First-principles data

When Ca2LaMg2Ge2O8(AsO4) [Ibca] is calculated with a hybrid's calculation of manganese's light (HSE06 ΔSCF on r2SCAN+U's structure, scaled to measurement), the luminescence energy of divalent manganese is 1.45 eV.
We ran r2SCAN+rVV10 on BaRhCu [Imma] and found that its volume per atom is 19.4 Å3/atom.
When a (101̄1)-oriented surface of BaZrTeO₆ [P312] is calculated with r²SCAN, the specific surface energy is 0.87 J/m2.
We ran r2SCAN for the defects, against the other code's G0W0 band edges on CaLaAlO₄ [I4mm] and found that its p-type doping limit above the G0W0 VBM is 1.83 eV and its n-type Fermi-level limit below the G₀W₀ conduction band edge is 0.45 eV.
We ran r²SCAN on ScSb5O14 [P21] and found that its computed band gap is 1.71 eV.
We ran r2SCAN+U on Ca₂Ti₅O₉ [P1̄] and found that its volume per atom is 11.0 Å3/atom.
When LaY₃Hf₂Ta₂N₁₀ [Amm2] is calculated with r²SCAN, the formation energy from the elements is -1.72 eV/atom.
We ran r2SCAN+D4 on TaS₅ [P2₁/m] and found that its rigidity modulus is 17 GPa and its modulus of elasticity in tension is 43 GPa.
When a (201̄)-oriented surface of GdSb₈(BF₃)₂(BF₄)₅F₃₈ [Cm] is calculated with r2SCAN+rVV10 (remark: perhaps lowered by a distortion), the specific surface energy is 0.20 J/m2.
When Mg₆Al₂O₉ [P3̄1m] is calculated with r²SCAN, the rigidity modulus is 132 GPa and the modulus of elasticity in tension is 314 GPa.
We ran r²SCAN on Ag₃TaTe₃Se [Cmc2₁] and found that its volume per atom is 32.6 Å3/atom.
We ran r²SCAN on Zr3B4C [R-3m] and found that its B0 is 236 GPa.